First-principles data

SrCu2O3 (space group Pmmn) by PBE+D3 (remark: doubtful: it includes the strain energy of another functional's geometry) -> E_form -1.33 eV atom⁻¹
PtCuGaAs (space group P3m1) by MACE-MPA-0 (machine-learned potential) -> E_form -0.28 eV atom⁻¹
nickeline (NiAs) (space group P63/mmc), (11-20) surface, 3.6 Å film by PBE -> average nearest-neighbor distance 2.338 Å, height difference between the highest and lowest nuclei in the film 2.342 Å, minimum interatomic distance 2.338 Å
spinel CdGa₂O₄, neutral gallium-site vacancy, supercell size: 28 atoms by PBEsol -> M_tot per cell 2.999 μ_B, max. atomic spin moment ms 0.358 μ_B
Hf₂ZrSnO₈ (space group I4̄2m) by PBE+D3(BJ) -> conduction-band effective mass 0.86 m_e
CoFe(010) surface (space group Cmmm), film 10.0 angstroms in thickness by PET-OMat-S (machine-learned potential) -> E_surf 2.30 J m⁻²
TiCrC₂ (space group R3̄m) by PBEsol (remark: without LO-TO splitting) -> highest Γ-point phonon frequency 735 1/cm
HfTiO₄ (space group C2/m) by PBE -> calculated band gap Eg 3.20 eV [expt.: HfTiO4 (orthorhombic, Pbcn): optical gap 3.42 eV (film, annealed, indirect allowed transition, XPS Hf:Ti 0.38:0.62, optical absorption)]
Sb₂SeS₂, nanosheet by PBE -> VBM depth below vacuum 5.92 eV
Pb₆ZnSnSe₃Te₅ (space group Amm2) by GFN1-xTB (tight binding) -> max. Γ phonon freq. (computed cell) 182.0 1/cm
Ba₂CaHf₂ZrO₉ (space group Amm2) by SevenNet-l3i5 (machine-learned potential) (remark: doubtful: the cell and its end members may not have kept one structure) -> E_mix (ref. Ba₂CaHf₃O₉ and Ba₂CaZr₃O₉, both Amm2) 0.98 meV/atom
VIr₃ (space group I4/mmm), gold replacing iridium (site 2 of 2), 1 out of 24 by r2SCAN+SOC (remark: doubtful: it includes the strain energy of another functional's geometry) -> energy of substitution 1.14 eV
W₄Re(0001) surface (space group R3̄m), film 13.6 angstroms in thickness by LDA -> electron work function 4.27 eV
MgZn₃O₄(010) surface (space group Amm2), film 11.9 angstroms in thickness by PBE+D3 (remark: doubtful: the gap is so narrow that the bands may be crossed or inverted) -> calculated band gap Eg 0.09 eV [expt.: Mg0.25Zn0.75O (alloy, wurtzite, P63mc): band gap 3.8 eV (film, 300 K, optical absorption)]
WMoSe₂Te₂ (space group P6̄m2), antimony replacing molybdenum, 1 out of 4 by rev-vdW-DF2 -> calculated E_LUMO − E_HOMO 0.000 eV
CdSnP₂(112̄0) surface (space group R3m), film 6.3 angstroms in thickness by PBE (remark: doubtful) -> near-Fermi-level density of states (DOS, window half-width ≈ 0.2 eV) 0.178 states/eV per atom
NbTiO₄(010) surface (space group Cmmm), film 3.4 angstroms in thickness by PBE -> calculated band gap Eg 0.00 eV
In₅NP₃As (space group Imm2) by LDA (remark: doubtful: it includes the strain energy of another functional's geometry) -> E_form -0.12 eV atom⁻¹
AlNb₂(112̄0) surface (space group P6₃/mmc), film 7.0 angstroms in thickness by PBE (remark: doubtful: it includes the strain energy of another functional's geometry) -> E_surf 2.09 J m⁻²
Mg₅Ge (space group R32), neutral magnesium-site vacancy (next to 3 Ge and 9 Mg), 24-atom supercell, Mg-rich conditions by PBE+D2 (remark: doubtful: it includes the strain energy of another functional's geometry) -> formation energy 0.78 eV
Ca₂Ge₂Se₃Te₃(010) surface (space group Cm), film 7.2 angstroms in thickness by PW91 -> calculated band gap Eg 0.51 eV
TaTe₂ (space group P6₃/mmc), nanosheet, 1-layer by PBE+D3(BJ) -> electron work function 4.87 eV
PtCu (space group P-6m2), (11-20) surface, 5.5 Å film by PW91 (remark: doubtful) -> near-Fermi-level density of states (DOS, window half-width ≈ 0.2 eV) 0.709 states/eV per atom
PbCdTe₂ (space group R3̄m) by RPBE (remark: doubtful) -> near-Fermi-level density of states (DOS, window half-width ≈ 0.2 eV) 0.068 states/eV per atom
In₅GaAs₆ (space group Pm) by WC (remark: doubtful: it includes the strain energy of another functional's geometry) -> E_form -0.22 eV atom⁻¹
Ba2AlSb, (010) film, about 10 Å thick (on the ordered crystal's own axes), with Bi for the outermost Sb by PBE -> average nearest-neighbor distance 3.171 Å, geometric thickness (center to center of the outermost atoms) 7.988 Å, separation between a replacement atom and the closest atom in the rest of the thin film 2.844 Å
CSi₇(112̄0) surface (space group R3m), film 3.7 angstroms in thickness by LDA -> CBM depth below vacuum 4.60 eV
NbSi₃C₄(112̄0) surface (space group R3m), film 7.8 angstroms in thickness by PBEsol -> calculated band gap Eg 0.00 eV
Fe4Co (space group I4/m), (110) surface, 4.4 Å film by PBEsol -> average nearest-neighbor distance 2.382 Å, height difference between the highest and lowest nuclei in the film 3.415 Å, minimum interatomic distance 2.361 Å
NbC (space group F4̄3m) by PBE -> unit-cell edge length a 4.829 Å, theoretical density 6.187 g/cm3, average nearest-neighbor distance 2.091 Å, minimum interatomic distance 2.091 Å [expt.: NbC (face-centred cubic, Fm-3m): density 7.82 g/cm³]
HfPtS₄ (space group P2/m) by PBE+D3(BJ) -> atomic volume 19.8 Å^3/atom
SnGe (space group R3̄m), phosphorus replacing germanium, doped with 12.5% phosphorus by PBEsol+D3 -> near-Fermi-level density of states (DOS, window half-width ≈ 0.4 eV) 0.171 states/eV per atom